With HSE06 hybrid DFT, we obtain for SbAs₃S₆ in Pc, no. 7 a calculated bandgap energy of 2.56 eV.
Calculations on HgGaF4 in P-1 with r2SCAN, on the structure from HSE06, of the electrons alone, at long wavelengths yield a r2SCAN refractive index of 1.605 and a r²SCAN-calculated refractive index anisotropy Δn of 0.281.
Calculations on Pb₂HoSbO₆ in R-3, no. 148 (treated as non-magnetic) with r2SCAN meta-GGA (remark: 4f levels left out) yield a calculated direct gap Eg^dir of 3.33 eV.
Calculations on ScNi₂Al₅ in I4/mmm, no. 139 with r2SCAN, from the Fermi surface yield a mean free-carrier plasma frequency ωpl of 5.25 eV.
Calculations on LiMg₂InS₄ in P2/m, no. 10 with r2SCAN, averaged at 300 K yield an average effective mass of holes of 1.03 m0.
Calculations on PtGeSe in Pca2₁, no. 29 (element: Ge) with PBEsol, harmonic yield a softest optical mode frequency at q = 0 in GGA-PBEsol (negative if unstable) of 98 cm^-1, a GGA-PBEsol frequency of the top Gamma-point phonon excluding the LO shift of 257 cm^-1, a lowest phonon frequency at cell-doubling q-points (PBEsol, negative if imaginary) of 60 cm^-1, a GGA-PBEsol frequency of the leading phonon instability (negative, 0 if absent) of 0 cm^-1, a maximum lattice vibrational frequency at the PBEsol level of 272 cm^-1 and a PBEsol mean phonon frequency ⟨ω⟩ of 177 cm^-1.
With r2SCAN meta-GGA, we obtain for calcite-type AlBO₃ a volume of 7.9 Å³ per atom. Experimentally, it has a volume of 7.91 Å³/atom (diffraction).
With r2SCAN meta-GGA, we obtain for YRu2B2 in I4/mmm a net magnetic moment μ of 0.00 μB per atom.
With r2SCAN meta-GGA, we obtain for NbNS in Pmmn, no. 59 (remark: or more) a maximum directional electron effective mass of 50 m0.
Calculations on CuZnP in F-43m with HSE06 hybrid DFT yield a calculated bandgap energy of 0.70 eV.
Calculations on Ag₂Nb₄O₁₁ in Cmm2, no. 35 with G0W0@r2SCAN yield a lowest direct Eg^QP (G0W0 from r2SCAN) of 3.96 eV and a r2SCAN-based G0W0 direct–fundamental gap difference of 0.79 eV. As measured, Ag2Nb4O11 (R3c) has a smallest direct gap of 3.3 eV (powder, UV-visible diffuse reflectance).
With linear response in PBEsol, we obtain for Th₂Pb in I4/mcm, no. 140 a dimensionless e-ph coupling constant of 0.35.
Calculations on NbO(PO₄) in Imm2, no. 44 with r2SCAN with independent particles and G0W0's gap, where absorption reaches 1 per μm (remark: by direct transitions alone, 0.20 eV above the indirect gap) yield a photon energy at which the absorption coefficient reaches 1 μm⁻¹ of 5.60 eV.
Calculations on Li₃(N₃)Br₂ in C2, no. 5 with r2SCAN meta-GGA yield a volume of 18.5 Å³ per atom.
Calculations on CsAsI₄ in Cmcm, no. 63 with GGA-PBE yield a mass per unit volume of 4.08 g/cm³, a decomposition energy ΔEd (compound minus competing phases) of 44 meV atom⁻¹ and a cohesive energy of 2.14 eV/atom.
With r2SCAN meta-GGA, we obtain for Ni(OH)₂ in P4₁2₁2, no. 92 a net magnetic moment μ of 0.00 μB per atom.
With r2SCAN+rVV10, we obtain for Cu₂MgTe₂ in P-3m1, no. 164 a mass per unit volume of 6.28 g/cm³, a decomposition energy ΔEd (compound minus competing phases) of 103 meV atom⁻¹ and a cohesive energy of 3.37 eV/atom.
Calculations on TaRhPt2 in Pmmn with GGA-PBE yield a net magnetic moment μ of 0.00 μB per atom.
With r2SCAN meta-GGA, we obtain for Pt₂Cu₂H in Fd-3m, no. 227 a formation energy per atom of 0.10 eV/atom.
With r2SCAN meta-GGA, we obtain for Lu₂ZrF₁₀ in Pmma, no. 51 a formation energy per atom of -4.20 eV/atom.
Calculations on AgBTe₂ in I-42d, no. 122 with r2SCAN+rVV10 yield a volume of 23.9 Å³ per atom.
Calculations on La₄Sb₃ in I-43d, no. 220 with GGA-PBEsol yield a formation energy per atom of -1.15 eV/atom. Experimentally, it has a formation enthalpy of -832.1 kJ/mol (300 K, direct-reaction isoperibol calorimetry).
Calculations on CaPtGe in I41md with r2SCAN meta-GGA yield a volume of 21.9 Å³ per atom. Experiment gives CaPtGe (Pnma) a volume of 19.59 Å³/atom (diffraction).
Calculations on Ti₂TaRu in Fm-3m, no. 225 with GGA-PBE yield a volume of 15.9 Å³ per atom.